DFT results

* MgS$_{2}$Sn, 2D sheet, uniaxially strained by +4% along a shortest lattice vector, transverse dimensions unchanged: PBE (remark: doubtful) ionization energy 6.17 eV
* WS3 (P6/mmm), at 4 GPa: PBE electronic density of states near the Fermi level (within about 0.4 eV) 0.521 states/eV per atom
* rhombohedral Co$_{2}$IrNi (R$\bar{3}$m, No. 166): PBEsol (remark: not the ground state) net magnetic moment μ 1.17 μB per atom
* 3C-carborundum (F$\bar{4}$3m, No. 216), uniaxial ε_[001] = -1.5%, ε$_{⊥}$ = 0: non-SCC DFTB (tight binding) energy relative to the unstrained structure 3.003 meV atom⁻¹, uniaxial stress σ (positive in tension) -6.177 GPa
* AlAs$_{2}$Br$_{2}$Nb, 2D sheet, in-plane strain: +0.8%, biaxial: PBEsol calculated energy gap 0.52 eV
* MgCdW2O8 (P2), +1.2% uniaxial strain along [001]: MS2 (remark: doubtful) hole effective mass m$_{h}$* harmonically averaged over directions 1.793 m_0
* trigonal zirconium disulphide (ZrS$_{2}$) (P$\bar{3}$m1, No. 164): PBE+D3(BJ) calculated smallest direct gap 1.410 eV
* tetragonal AlO$_{8}$Sn$_{2}$V (I$\bar{4}$, No. 82): PET-MAD-S 1.6 (machine-learned potential) (remark: without LO-TO splitting) ω$_{max}$(Γ) 811 cm^-1
* SnO2 (P3121): PBE+D3 V/N 17.0 Å^3/atom [lab value: SnO2 (P42/mnm): volume = 11.92 Å³/atom (diffraction)]
* tetragonal Co$_{3}$Fe$_{2}$Pt$_{3}$ (P4mm, No. 99), +2.4% (001) biaxial strain: PBEsol strain along the (001) plane normal -3.050 %
* orthorhombic La$_{2}$PtSi$_{6}$ (Amm2, No. 38), -0.8% (001) biaxial strain: PBEsol V/N 19.8 Å^3/atom
* KNa2AsO4 (I-42m): PBE+D3(BJ) m$_{e}$* 0.46 m_0
* rhombohedral Cu$_{3}$LiO$_{2}$ (R$\bar{3}$m, No. 166): HSE06 calculated energy gap 2.65 eV
* hexagonal GeTi (P6$_{3}$/mmc, No. 194), in the unit cell of SnGe: PBE (remark: without LO-TO splitting) ω$_{max}$(Γ) 155 cm^-1
* rhombohedral C$_{5}$Si$_{4}$Ta (R3m, No. 160): PBEsol V/N 11.1 Å^3/atom
* PtNi5 (Pmmm): PBE longest Pt–neighbour distance in the first coordination sphere 2.630 Å
* hexagonal boron monophosphide (BP) (P$\bar{6}$m2, No. 187): r²SCAN+rVV10 wavenumber of the lowest-lying optical phonon at the Brillouin zone centre (negative if imaginary) 41.35 cm^-1
* tetragonal zirconium orthogermanate (ZrGeO$_{4}$) (I$\bar{4}$m2, No. 119), +3% (110) biaxial strain: rigid-ion Morse (force field) (remark: doubtful: it relaxed to a cell whose proportions differ from the given one's by over 8%) V/N 12.7 Å^3/atom [lab value: unstrained ZrGeO4 (I41/a): volume = 10.41 Å³/atom (diffraction)]
* rhombohedral ordered ZnSn$_{0.5}$Ge$_{0.5}$O$_{3}$ (R3, No. 146), +0.75% (0001) biaxial strain: PBE V/N 10.9 Å^3/atom
* monoclinic HfMoS$_{4}$ (C2/m, No. 12): PBE+D3(BJ) V/N 18.8 Å^3/atom
* ZnN2O6 (Pa-3), -3% biaxial strain in the (110) plane: PBEsol calculated density 3.080 g/cm^3, average nearest-neighbour interatomic distance 1.349 Å, shortest N nearest-neighbour distance 1.255 Å, longest N–neighbour distance in the first coordination sphere 1.260 Å, strain along the (110) plane normal 3.143 %
* tetragonal HfN$_{3}$Ti$_{2}$ (I4/mmm, No. 139), +2.4% (100) biaxial strain: PBE V/N 10.8 Å^3/atom
* Au2CuSn (P-6m2): PBEsol E$_{f}$ 0.04 eV/atom
* triclinic GeN$_{2}$OSi (P1, No. 1), P1 ordering, 64% unlike pairs: MACE-MPA-0 (machine-learned potential) E$_{f}$ -1.18 eV/atom
* tetragonal ordered Cd$_{0.5}$Hg$_{0.5}$S (P$\bar{4}$m2, No. 115), -1% axial strain in the [110] direction: MACE-MPA-0 (machine-learned potential) V/N 26.7 Å^3/atom
* hexagonal dipalladium silicide (Pd$_{2}$Si) (P6$_{3}$/mmc, No. 194), at 6 GPa: r²SCAN length of lattice vector a 4.143 Å, lattice parameter c 5.534 Å, calculated density 9.726 g/cm^3, average nearest-neighbour interatomic distance 2.516 Å, first-shell ⟨d⟩ at the Pd site 2.719 Å [lab value: Pd2Si (P-62m) at ambient pressure: density = 9.59 g/cm³]
* BiAlO3 (R-3c): PBE calculated density 8.518 g/cm^3, average nearest-neighbour interatomic distance 2.024 Å, length of lattice vector a 5.415 Å, lattice parameter c 13.08 Å, mean distance between the bismuth site and the 12 closest atoms 2.704 Å [lab value: BiAlO3 (perovskite, R3c): density = 8.201 g/cm³ (from unit-cell volume)]
* VO2 (Pnma): LAK maximum spin magnetic moment on a single atom 1.105 μB
* Li4TaBiV2O12 (R3), +2.4% biaxial strain in the (0001) plane: PBEsol energy relative to the unstrained structure 7.376 meV atom⁻¹, average in-plane stress (σ$_{xx}$ + σ$_{yy}$)/2 (tensile > 0) 4.664 GPa
* TiSn3O8 (Immm): SevenNet-l3i5+D3(BJ) (machine-learned potential) V/N 12.0 Å^3/atom
* hexagonal carbon dioxide (CO$_{2}$) (P6$_{4}$22, No. 181): MS2 calculated smallest direct gap 7.209 eV
* orthorhombic Co$_{6}$Pt$_{3}$TaTi$_{2}$ (Pmm2, No. 25): EAM (force field) V/N 13.5 Å^3/atom